Calculated properties

We ran r²SCAN+D4 on C5H2N3Cl (Cm, #8) and found that its magnetic moment is 0.00 μB per atom. When LaYMgHfO6 (P2_1, #4) is calculated with DFT-r2SCAN, the calculated band gap is 5.11 eV. We ran DFT-r2SCAN on Ba2SrSi3O9 (Cmc2_1, #36) and found that its V/N is 15.6 A^3/atom. We ran r²SCAN+U on K2NiMnCl6 (P4/m, #83) and found that its largest atomic magnetic moment is 4.44 Bohr magnetons, its magnetization is 0.00 T and its energy change from FM to the most stable non-FM ordering is -75 meV per magnetic atom. We ran r²SCAN+rVV10 on alpha-MoCl3 (C2/m) and found that its V/N is 23.2 A^3/atom. Experiment gives it a volume of 22.22 Å³/atom (diffraction). When ErCu2In (Fm-3m, #225) is calculated with DFT-PBE (remark: 4f moments left out), the magnetic moment is 0.00 μB per atom. We ran HSEsol on Cu2SiSe3 (Cc, #9) and found that its calculated band gap is 1.54 eV. We ran DFT-HSE06 on Li10N3Br (P-6m2, #187) and found that its calculated minimum vertical gap between the valence and conduction bands is 2.81 eV. We ran r²SCAN+rVV10 on Tl2AgGaF6 (R-3, #148) and found that its density ρ is 7.51 g cm⁻³, its energy relative to competing phases is -19 meV/atom and its cohesive energy E_c is 3.87 eV/atom. We ran DFT-r2SCAN on CaEu2H6 (P-6) and found that its V/N is 12.8 A^3/atom. When Li2EuAlO4 (I-42m) is calculated with DFT-r2SCAN, the density ρ is 5.09 g cm⁻³, the energy relative to competing phases is 55 meV/atom and the cohesive energy E_c is 5.32 eV/atom. We ran DFT-r2SCAN on FeSiN2 (Pna21) and found that its largest atomic magnetic moment is 3.09 Bohr magnetons, its magnetization is 0.00 T and its energy change from FM to the most stable non-FM ordering is -73 meV per magnetic atom. When CoFeSiO4 (Imma, #74) is calculated with r²SCAN+U, the magnetic moment is 1.00 μB per atom. When AlN (Fm-3m) is calculated with DFT-HSE06, the calculated band gap is 6.08 eV. In experiments on AlN (wurtzite, P63mc), the band gap is 6.28 eV (300 K). We ran r²SCAN+rVV10 on Ba3CaP2Cl2 (Cm) and found that its V/N is 32.3 A^3/atom. We ran r²SCAN+rVV10 on FeBrF (P2_1/c, #14) and found that its magnetic moment is 0.00 μB per atom.